Simulation summary

FeCoNi2B2 (Fmm2), (110) slab, 7.3 Å film by GGA-PBE → avg. NN distance rNN 2.035 Å, film thickness (nucleus to nucleus) 6.376 Å, minimum distance between any two atoms 1.940 Å
CdI2-type HfSe2, atomically thin sheet, 3 layers by HSE06@PBE → computed bandgap energy 1.14 eV [expt.: bulk HfSe2 (CdI2-type layered hexagonal, P-3m1): band gap = 1.22 eV (single crystal, 300 K, optical absorption)]
pyrite-type NiS2 (Pa-3), (001) slab, 8.3 Å film by r²SCAN → E_vac − EF 4.90 eV
Cs2PdI2F4 (C2/m) by GGA-PBE → minimum distance between any two atoms 1.977 Å
AgAl6 (C2/m), (100) surface, 4.3 Å film by GGA-PBE → computed bandgap energy 0.00 eV
CaPbZr2O6 (Pmm2) by GGA-PBEsol → mean clamped-ion dielectric constant 5.175
Cs2LiAgCl4 (P4mm) by PBE+D3(BJ) → effective mass of electrons 0.40 mₑ
Ta3AlC2 MAX phase, point defect W_{Ta} (6-fold site), 1 in 24 by GGA-PBEsol → DOS within ~0.4 eV of EF 0.216 states/eV per atom
r-BN (R3m), atomically thin sheet, 1 layer by rSCAN → electron affinity (EA) 0.88 eV [expt.: BN (cubic, F-43m): electron affinity = -0.3 eV]
CoCl2, neutral point defect V_{Co} in a sheet, 36-atom cell by GGA-PBE → electron affinity (EA) 6.54 eV
Ag2Ta2S3Te3 (Amm2), point defect Cd_{Ag}, 1 in 6 by r²SCAN (remark: doubtful: it includes the strain energy of another functional's geometry) → substitution energy E_sub -0.18 eV
HfSn3S2Se6 (P3m1), point defect As_{Se} (site 3 of 6), 1 in 18 by vdW-DF-C09 → computed energy separation between the highest filled and lowest empty states 0.000 eV
ScTaFeCo (P4mm) by r²SCAN → magnetic moment per atom 0.29 μB per atom
BNbO4 (I41/amd) by GGA-PBEsol → lattice constant a 6.220 Å, cell parameter along the c axis 5.477 Å, ρ 5.257 g/cm3, avg. NN distance rNN 1.565 Å, minimum distance between any two atoms 1.470 Å [expt.: a = 6.214, c = 5.476 Å (diffraction), density = 5.27 g/cm³ (zircon type, X-ray density)]
InGaTe2 (R-3m), (11-20) slab, 8.5 Å film by GGA-PBEsol → surface energy γ 0.32 J/m2
Mo3Re (Pm-3n) by RPBE → DOS within ~0.4 eV of EF 0.831 states/eV per atom
Al5P2As2Sb (Imm2), (010) surface, 4.0 Å film by DFT-LDA → electron affinity (EA) 3.79 eV
In7As6Sb (R3m) by PET-OMat-S (machine-learned potential) → ΔHf -0.21 eV atom⁻¹
α-cristobalite SiO2 (P41212), (001) slab, 7.1 Å film by GGA-PBEsol → electron affinity (EA) 3.81 eV [expt.: SiO2 (amorphous): electron affinity = 0.9 eV (300 K, approximate)]
MgZn3O4 (P3m1), neutral point defect H_{i}, 32-atom cell, from the pure elements by PBE+D4 (remark: doubtful: it includes the strain energy of another functional's geometry) → formation enthalpy 1.54 eV
Hf2GeSiO8 (I-4), point defect N_{O} (next to 1 Ge), 12.5% N by HSE06@PBE → computed energy separation between the highest filled and lowest empty states 2.818 eV, total spin moment per cell 1 μ_B, maximum local spin moment 0.278 μ_B
InAuNiSn (P3m1), (11-20) slab, 8.3 Å film by r²SCAN (remark: doubtful: it includes the strain energy of another functional's geometry) → surface energy γ 1.00 J/m2
Zn4Hg4S4TeSe3 (P3m1) by Stillinger-Weber (force field) → isotropic shear modulus μ (Hill approximation) 27.80 GPa, Hill-averaged Young's modulus 73.61 GPa, C11 110.2 GPa, C12 52.59 GPa, C13 47.13 GPa, C33 112.5 GPa
thortveitite-type In2Ge2O7 (C2/m), (110) slab, 16.0 Å film by optB88-vdW → electron affinity (EA) 6.30 eV
NiAl, (110) film, about 12 Å thick, with Si for the outermost Al by GGA-PBE → E_vac − EF 4.91 eV
SnSiO4 (Pmn21), (100) surface, 7.4 Å film by GGA-PBE → electron affinity (EA) 5.79 eV
PdPtSi2 (Pmn21), (100) slab, 7.2 Å film by r²SCAN → E_vac − EF 4.87 eV
ZnO (F-43m) by GGA-PBE → ΔHf -1.41 eV atom⁻¹ [expt.: ZnO (P63mc): formation enthalpy = -348 kJ/mol (298 K)]
ZrTiNO (R3m), point defect Nb_{Ti}, 25% Nb by DFT-LDA → DOS within ~0.4 eV of EF 0.421 states/eV per atom
W2Mo3, (100) film, about 13 Å thick ({211} on the underlying cubic axes) by GGA-PBEsol → computed bandgap energy 0.00 eV
gamma-HMnO2 (P21/c), N substituting for O (3-fold site), 1 in 16 by r2SCAN+rVV10 → total spin moment per cell 1 μ_B, maximum local spin moment 3.236 μ_B
RuIr3Si8 (Cmmm) by PET-OMAD-S (machine-learned potential) → V/N 15.1 Å3/atom